HfScN2 (R-3m) by DFT (LDA) -> cell volume per atom 11.0 Å³ per atom
CrB-type ScSi (Cmcm) by GAM -> softest optical mode frequency at q = 0 (negative if unstable) 224.1 1/cm
MgMoN2 (P63/mmc) by DFT-PBEsol -> G_VRH 198.4 GPa, VRH Young's modulus 475.6 GPa, single-crystal elastic constant C11 566.7 GPa, single-crystal elastic constant C12 166.9 GPa, single-crystal elastic constant C13 93.63 GPa
MoW2Ta3 (P3m1) by EAM (force field) -> G_VRH 99.95 GPa, VRH Young's modulus 263.0 GPa, single-crystal elastic constant C11 380.8 GPa, single-crystal elastic constant C12 174.2 GPa, single-crystal elastic constant C13 162.4 GPa, single-crystal elastic constant C33 382.6 GPa
CrHf2N3 (Immm), (001)-plane biaxial strain: +0.75% by DFT-r2SCAN -> softest optical mode frequency at q = 0 (negative if unstable) 131.6 1/cm
Ga2In4P3As3 (P3m1) by PET-OMat-S (machine-learned potential) -> cell volume per atom 26.1 Å³ per atom
LaNi2PN (Cmcm) by AM05 -> density of states within about 0.2 eV of the Fermi energy 0.676 states/eV per atom
AlNiFeTi (F-43m) by r2SCAN+rVV10 -> density of states within about 0.2 eV of the Fermi energy 0.351 states/eV per atom, average Fermi velocity 3.790 10⁵ m/s, spin polarisation in the vicinity of the Fermi level 90.55 %, maximum atom-resolved spin moment 1.171 Bohr magnetons
Al2ZnSeTe3 (P1) by vdW-DF-C09 -> ΔHf -0.50 eV/atom
yttrium platinum antimonide (F-43m) by PET-OMAD-S (machine-learned potential) -> cell volume per atom 23.2 Å³ per atom [experimental value: volume = 23.05 Å³/atom (diffraction)]
Hg4SeSPo2 (I-4) by DFT-r2SCAN -> computed Eg 0.00 eV
TaNb2N3 (P63/mmc) by DFT-PBEsol -> ρph(300 K) in the ab plane 17.22 micro-ohm cm, c-axis ρe-ph at 300 K 18.79 micro-ohm cm, electron-phonon coupling constant λ 0.180, mean free path le of conduction electrons at 300 K 14.99 nm
Cu3Sc4 (R-3m) by DFT-r2SCAN -> mass density 4.698 g/cm^3, average nearest-neighbor distance 2.751 Å, a 4.550 Å, c-axis lattice parameter 21.91 Å, average Cu-site bond length (8 nearest neighbors) 2.785 Å
BaRuIrAs2 (I-4m2) by DFT-HSE06 (remark: without LO-TO splitting) -> highest Γ-point phonon frequency 268 1/cm
Ti2MoAlN2 (Imm2), at 4 GPa by DFT-r2SCAN -> a 4.097 Å, b-axis lattice constant 4.156 Å, c-axis lattice parameter 8.288 Å, mass density 5.805 g/cm^3, average nearest-neighbor distance 2.002 Å, minimum first-shell distance around Ti 2.029 Å
Ca4NBiTe (Cmcm) by DFT-PBEsol -> me* 0.27 mₑ
magnesium thioaluminate (P-42m) by mTASK -> computed min. direct gap 5.106 eV [experimental value: MgAl2S4 (Pnma): optical gap = 4.33 eV (at 13 K, by optical absorption, on a single crystal)]
ZnPtSr2 (Amm2) by DFT (LDA) -> density of states within about 0.2 eV of the Fermi energy 0.557 states/eV per atom, average Fermi velocity 4.574 10⁵ m/s
Zr2PdN (R3m) by PET-OMAD-S (machine-learned potential) -> compression modulus 160 GPa
Bi2MgO6 (C2/m) by DFT-PBEsol -> cell volume per atom 13.8 Å³ per atom
Sn2Pd (Fm-3m) by DFT (LDA) -> cell volume per atom 21.8 Å³ per atom [experimental value: Sn2Pd (I41/acd): volume = 21.37 Å³/atom (diffraction)]
cubic boron antimonide by DFT-PBEsol -> κl,avg (300 K) 362.5 W m-1 K-1, isotopically pure lattice thermal conductivity κ_pure at 300 K, averaged over x, y and z 629.4 W m-1 K-1
Ge2Si3 (Imma) by DFT-PBEsol -> cell volume per atom 21.0 Å³ per atom
TiCsO6Br (P312) by DFT (LDA) (remark: doubtful) -> mh* (harmonic average over directions) 3.058 mₑ